DFT results

When NbTi3Si2Ge2 [Pmmm] is calculated with DFT (PBEsol), the lattice constant a is 3.606 Å, the lattice constant b is 4.484 Å, the lattice constant c is 7.511 Å, the density is 5.988 g/cm³, the mean distance to the nearest neighbour is 2.595 Å and the shortest distance from Ti to its first shell of neighbours is 2.571 Å.

We ran Stillinger-Weber (force field) on Cd4SSe2Te [Pmm2] (+2% uniaxial strain along [010], other dimensions held) and found that its energy relative to the unstrained cell is 3.059 meV/atom and its uniaxial stress, positive in tension is 1.718 GPa.

We ran RPBE on In3AlO6 [R-3] (ordered, space group R3, 12% unlike pairs) and found that its mean electron effective mass is 0.20 electron masses.

When HfSnPtSe6 [P3m1] is calculated with PBE+D3(BJ), the volume is 23.3 Å³ per atom.

We ran SCAN on SnVSe4 [Pc] and found that its net magnetic moment is 0.20 μB per atom.

We ran rev-vdW-DF2 on ZnGeO2 [Cmc2_1] and found that its volume is 11.9 Å³ per atom.

We ran DFT (PBEsol) on CsTiBr3 [P6_3/mmc] ((0001) biaxial strain, ε = +1%) and found that its lattice constant a is 7.768 Å, its lattice constant c is 5.820 Å, its density is 4.591 g/cm³, its mean distance to the nearest neighbour is 2.849 Å, its shortest distance from Br to its first shell of neighbours is 2.636 Å and its longest distance from Br to its first shell of neighbours is 2.636 Å. Measurements on unstrained CsTiBr3 (P63/mmc) find a = 7.656, c = 6.357 Å (diffraction).

We ran r2SCAN+rVV10 on Mn2AsCl [Cm] (keeping the Mn2PCl lattice) and found that its net magnetic moment is 0.00 μB per atom.